Computed values

formula  space group  case  method  computed electronic band gap [eV]  measured
Cs2F4RbTl  P2/m  -  r²SCAN  4.49  -
YHTe2  P21/m  -  DFT-LDA  0.56  -
AgAlS2  R-3m  uniaxial [1-100] strain of -1.2%  HSE  2.62  unstrained AgAlS2 (I-42d): band gap = 3.13 eV (single crystal, room-temperature gap)
Al4PAs3  R3m  +1% biaxial strain in the (0001) plane  DD-r²SCANH  2.25  -
AlCSiY2  P4/mmm  cell parameters taken from Y2GaAlC  GGA-PBEsol  0.00  -
scheelite-type BaO4W  -  initialized in the I41/a phase  r²SCAN  5.14  -
HfO8SiSn2  C2/m  -  AM05  2.39  -
MoN6W2  C222  at 1.5 GPa  HSE03+SOC  1.23  -
CrNb6  C2/m  uniaxial [100] strain of -0.5%  HSE12s  0.00  -
defect chalcopyrite CdIn2Te4  -  at 1 GPa  r²SCAN  1.38  CdIn2Te4 (I-4) at ambient pressure: band gap = 1.15 eV (indirect)
Ba2O6RhV  Fm-3m  cell parameters taken from Ba2RhTaO6  PBE0-1/3  3.22  -
As2BRb3  C2/c  at 3 GPa  HSE  2.35  -